DFT results

With PBEsol, we obtain for orthorhombic Ti₂N₂S (Cmc2₁) (P = 8 GPa) a lattice constant a of 10.96 angstrom, a length of lattice vector b of 6.442 angstrom, a unit cell dimension c of 3.985 angstrom, a mass per unit volume of 3.677 g/cc, a mean nearest-neighbour distance of 1.990 angstrom and a min. N–1NN distance of 1.929 angstrom.
Calculations on tetragonal RbCu₄Te₃ (P4/mmm) (ε_biax = +1.5% in the (001) plane) with r²SCAN yield a lattice constant a of 4.254 angstrom, a unit cell dimension c of 10.70 angstrom, a mass per unit volume of 6.198 g/cc, a mean nearest-neighbour distance of 2.745 angstrom, a min. Cu–1NN distance of 2.588 angstrom and a maximum first-shell bond length around copper of 3.008 angstrom.
Calculations on orthorhombic ordered Ta₀.₅Nb₀.₅As₀.₅P₀.₅ (Imm2) with PBE yield a lattice constant a of 3.390 angstrom, a length of lattice vector b of 3.418 angstrom, a unit cell dimension c of 11.61 angstrom, a mass per unit volume of 9.374 g/cc, a mean nearest-neighbour distance of 2.563 angstrom and a min. P–1NN distance of 2.532 angstrom.
With PBE, we obtain for monoclinic SnGe₅ (C2/m) (ε_biax = +0.5% in the (001) plane) a lattice constant a of 13.93 angstrom, a length of lattice vector b of 4.206 angstrom, a unit cell dimension c of 11.79 angstrom, a mass per unit volume of 5.126 g/cc, a mean nearest-neighbour distance of 2.524 angstrom and a min. Sn–1NN distance of 2.650 angstrom.
With r²SCAN, we obtain for perovskite-type YRh₃B a lattice constant a of 4.179 angstrom, a mass per unit volume of 9.296 g/cc, a mean nearest-neighbour distance of 2.262 angstrom, a min. B–1NN distance of 2.089 angstrom and a maximum first-shell bond length around boron of 2.089 angstrom. Experiment gives it a = 4.168 Å (powder).
With rev-vdW-DF2, we obtain for rhombohedral SnSb₂S₂Te₂ (R3m) (ε_biax = +2.4% in the (0001) plane) a lattice constant a of 4.260 angstrom, a unit cell dimension c of 38.20 angstrom, a mass per unit volume of 5.655 g/cc, a mean nearest-neighbour distance of 2.894 angstrom, a min. S–1NN distance of 2.771 angstrom and a maximum first-shell bond length around sulfur of 3.161 angstrom.
With PBE+U, we obtain for orthorhombic BaMnF₆ (Cmme) a lattice constant a of 8.218 angstrom, a length of lattice vector b of 10.80 angstrom and a unit cell dimension c of 5.357 angstrom.
Calculations on cubic Rb₂AgSbCl₆ (ε_biax = +2.4% in the (111) plane) with r²SCAN yield a lattice constant a of 10.68 angstrom, a mass per unit volume of 3.346 g/cc, a mean nearest-neighbour distance of 2.864 angstrom, a min. Ag–1NN distance of 2.694 angstrom, a maximum first-shell bond length around silver of 2.694 angstrom and a strain along the (111) plane normal of -2.835 %.
Calculations on Ba2CoGe2O7 (P-421m) with PBE+U yield a lattice constant a of 8.462 angstrom and a unit cell dimension c of 5.620 angstrom. When Ba2CoGe2O7 (P-421m) is measured, a = 8.39, c = 5.56 Å (tetragonal melilite, single crystal, 300 K, single-crystal neutron diffraction).
With PBE+U, we obtain for Mg4V2O7 (Cmce) a lattice constant a of 11.70 angstrom, a length of lattice vector b of 5.744 angstrom and a unit cell dimension c of 8.285 angstrom.
Calculations on trigonal TiMoN₂ (P3m1) with PBE yield a lattice constant a of 2.876 angstrom, a unit cell dimension c of 11.12 angstrom, a mass per unit volume of 7.167 g/cc and a mean nearest-neighbour distance of 2.146 angstrom.
With LDA, we obtain for trigonal Cd₃SeTe₂ (P3m1) (-3.6% [0001] uniaxial strain) a lattice constant a of 4.502 angstrom, a unit cell dimension c of 10.49 angstrom, a mass per unit volume of 6.053 g/cc, a mean nearest-neighbour distance of 2.683 angstrom, a min. Se–1NN distance of 2.592 angstrom and a maximum first-shell bond length around selenium of 2.670 angstrom.
With PBE+U, we obtain for orthorhombic KMnTiF₇ (Cmcm) a lattice constant a of 6.548 angstrom, a length of lattice vector b of 10.72 angstrom and a unit cell dimension c of 8.108 angstrom.
Calculations on orthorhombic Ca₂CdGeO₅ (Pmm2) with PBE yield a lattice constant a of 3.296 angstrom, a length of lattice vector b of 9.111 angstrom, a unit cell dimension c of 6.127 angstrom, a mass per unit volume of 3.115 g/cc, a mean nearest-neighbour distance of 1.992 angstrom and a min. Cd–1NN distance of 2.103 angstrom.
With PBEsol, we obtain for GeBiSbSe4 (I-4m2) (at 8 GPa) a lattice constant a of 5.516 angstrom, a unit cell dimension c of 10.79 angstrom, a mass per unit volume of 7.277 g/cc, a mean nearest-neighbour distance of 2.688 angstrom, a min. Sb–1NN distance of 2.760 angstrom and a maximum first-shell bond length around antimony of 2.840 angstrom.
Calculations on NaCl-type gadolinium nitride with PBEsol yield a lattice constant a of 4.924 angstrom, a mass per unit volume of 9.525 g/cc and a mean nearest-neighbour distance of 2.462 angstrom. Experimentally, it has a = 4.999 Å (diffraction) and a density of 9.1 g/cm³ (cubic, 298 K).
Calculations on orthorhombic ordered Ge₀.₂₅Si₀.₇₅O₂ (Fmm2) (P = 6 GPa) with r²SCAN yield a lattice constant a of 5.286 angstrom, a length of lattice vector b of 12.51 angstrom, a unit cell dimension c of 12.72 angstrom, a mass per unit volume of 2.251 g/cc, a mean nearest-neighbour distance of 1.593 angstrom and a min. Si–1NN distance of 1.574 angstrom.
Calculations on tetragonal EuFe₄Pt₄Al₄ (I4/mmm) with PBE+U yield a lattice constant a of 9.143 angstrom and a unit cell dimension c of 4.915 angstrom.
With PBEsol, we obtain for monoclinic Ta₂WC₃ (C2/m) (P = 5 GPa) a lattice constant a of 13.51 angstrom, a length of lattice vector b of 3.106 angstrom, a unit cell dimension c of 6.194 angstrom, a mass per unit volume of 15.26 g/cc, a mean nearest-neighbour distance of 2.185 angstrom and a min. W–1NN distance of 2.181 angstrom.
With PBE+D3(BJ), we obtain for monoclinic ordered Ta₁.₅Nb₁.₅Br₈ (Cm) (ε_biax = -0.5% in the (001) plane) a lattice constant a of 12.14 angstrom, a length of lattice vector b of 7.009 angstrom, a unit cell dimension c of 13.54 angstrom, a mass per unit volume of 6.342 g/cc, a mean nearest-neighbour distance of 2.613 angstrom and a min. Nb–1NN distance of 2.566 angstrom.
Calculations on Cs2TlBiBr6 (I4/mmm) with PBE yield a lattice constant a of 8.551 angstrom, a unit cell dimension c of 12.10 angstrom, a mass per unit volume of 4.349 g/cc and a mean nearest-neighbour distance of 3.186 angstrom.
With PBEsol, we obtain for Pb3SnSeTe3 (P4/mmm) (+1% uniaxial strain along [110]) a lattice constant a of 4.479 angstrom, a unit cell dimension c of 12.63 angstrom, a mass per unit volume of 7.880 g/cc, a mean nearest-neighbour distance of 3.100 angstrom, a min. Te–1NN distance of 3.116 angstrom and a maximum first-shell bond length around tellurium of 3.264 angstrom.
Calculations on EuIn2Si2 (P4mm) (-1.2% uniaxial strain along [001]) with PBEsol yield a lattice constant a of 4.391 angstrom, a unit cell dimension c of 7.034 angstrom, a mass per unit volume of 5.360 g/cc, a mean nearest-neighbour distance of 2.780 angstrom, a min. Si–1NN distance of 2.675 angstrom and a maximum first-shell bond length around silicon of 3.170 angstrom.
With PBE+D3(BJ), we obtain for trigonal ordered Hf₀.₅Zr₀.₅Cl₃ (P312) a lattice constant a of 6.038 angstrom, a unit cell dimension c of 6.038 angstrom, a mass per unit volume of 4.201 g/cc, a mean nearest-neighbour distance of 2.506 angstrom, a min. Cl–1NN distance of 2.501 angstrom and a maximum first-shell bond length around chlorine of 2.544 angstrom.
Calculations on monoclinic Hf₂TiS₃Se₃ (Cm) (ε_biax = +1.5% in the (001) plane) with r²SCAN+D3(BJ) yield a lattice constant a of 19.09 angstrom, a length of lattice vector b of 3.675 angstrom, a unit cell dimension c of 5.948 angstrom, a mass per unit volume of 5.873 g/cc, a mean nearest-neighbour distance of 2.534 angstrom and a min. Hf–1NN distance of 2.536 angstrom.
With PBEsol, we obtain for C54 TiGe2 (Fddd) a lattice constant a of 5.002 angstrom, a length of lattice vector b of 8.524 angstrom, a unit cell dimension c of 8.727 angstrom, a mass per unit volume of 6.894 g/cc and a mean nearest-neighbour distance of 2.607 angstrom. When it is measured, a = 8.618, b = 5.037, c = 8.796 Å (powder XRD, on the paper's own axes) and the density is 6.69 g/cm³ (TiSi2 type, X-ray).
With PBE, we obtain for ErTiFe11 (Imm2) a lattice constant a of 4.713 angstrom, a length of lattice vector b of 8.384 angstrom and a unit cell dimension c of 8.489 angstrom.
With r²SCAN, we obtain for hexagonal Ge₃As₄ (P6₃/m) a lattice constant a of 10.38 angstrom, a unit cell dimension c of 4.045 angstrom, a mass per unit volume of 4.558 g/cc, a mean nearest-neighbour distance of 2.468 angstrom and a smallest separation between any germanium atom and another atom of 2.459 angstrom.
With PBE, we obtain for BaLa2TiO6 (R32) (at 4 GPa) a lattice constant a of 6.148 angstrom, a unit cell dimension c of 15.77 angstrom, a mass per unit volume of 5.397 g/cc, a mean nearest-neighbour distance of 2.100 angstrom and a relative volume variation of -5.573 %.
Calculations on monoclinic ordered Ga₀.₄Al₀.₆Sb (Cm) (ε_biax = -1.5% in the (001) plane) with PBE yield a lattice constant a of 14.38 angstrom, a length of lattice vector b of 4.342 angstrom, a unit cell dimension c of 10.80 angstrom, a mass per unit volume of 4.653 g/cc, a mean nearest-neighbour distance of 2.671 angstrom and a min. Sb–1NN distance of 2.666 angstrom.
Calculations on tetragonal La₃FeAl₂O₉ (P4/mmm) with PBEsol yield a lattice constant a of 3.775 angstrom, a unit cell dimension c of 11.40 angstrom, a mass per unit volume of 6.855 g/cc, a mean nearest-neighbour distance of 2.043 angstrom, a min. O–1NN distance of 1.880 angstrom and a maximum first-shell bond length around oxygen of 1.929 angstrom.
Calculations on orthorhombic ordered W₀.₇₅Mo₀.₂₅Te₂ (Pmm2) (ε_biax = -1.5% in the (010) plane) with rev-vdW-DF2 yield a lattice constant a of 3.483 angstrom, a length of lattice vector b of 14.21 angstrom, a unit cell dimension c of 6.033 angstrom, a mass per unit volume of 9.280 g/cc, a mean nearest-neighbour distance of 2.726 angstrom and a min. Mo–1NN distance of 2.723 angstrom.